| crystal | space group | method | cell volume per atom [A^3/atom] | lab value |
|---|---|---|---|---|
| Mn₂FeN₃ | No. 139 | r2SCAN | 9.2 | - |
| HgCd3TeSe3 | R3m | r²SCAN+rVV10 | 30.0 | - |
| LaAl₃C₃ | No. 194 | r2SCAN | 13.5 | - |
| MoTc₂Si | No. 225 | revTPSS | 13.8 | - |
| CsNb₂Sb₂ | No. 164 | r²SCAN+rVV10 | 29.9 | - |
| CaFe₂O₄ | No. 63 | r²SCAN+U | 10.7 | - |
| HgHfO₃ | No. 167 | HSE06 | 13.0 | - |
| Se₆S | No. 5 | r2SCAN | 29.0 | - |
| Ni₅CuGe₂ | No. 139 | r2SCAN | 11.2 | - |
| LiCa₂ICl₃F | No. 2 | r²SCAN+rVV10 | 28.8 | - |
| Hf₃Os₂Au₂ | No. 139 | r2SCAN | 17.6 | - |
| Cr₂TiO₅ | No. 63 | r²SCAN+U | 11.1 | - |
| ZnIn₆Al₂SnN₁₀ | No. 4 | r2SCAN | 14.0 | - |
| NaCrAs | P4/nmm | r²SCAN+rVV10 | 19.3 | - |
| ZnAl2SiP4 | I-42m | r2SCAN | 19.7 | - |
| inverse Heusler Mn₂NiSn | - | r2SCAN | 14.8 | - |
| Mg6Nb5O17(PO4) | Cm | r²SCANh | 13.0 | - |
| Ni₆RhO₈ | No. 225 | r2SCAN | 9.7 | - |
| InTa₈B₂Te₈ | No. 8 | r2SCAN | 26.2 | - |
| InMo₆Se₂S₆ | No. 148 | r2SCAN | 19.2 | - |
| LiAlSiO4 | P6422 | r2SCAN | 12.8 | LiAlSiO4 (Pna21): volume = 11.54 Å³/atom (diffraction) |
| Y₂Zr₅O₁₃ | No. 1 | PBE0 | 11.9 | - |
| CaCuSb | No. 129 | r²SCAN+rVV10 | 22.6 | CaCuSb (P63/mmc): volume = 23.29 Å³/atom (diffraction) |
| MoBSe₃ | No. 164 | rev-vdW-DF2 | 18.8 | - |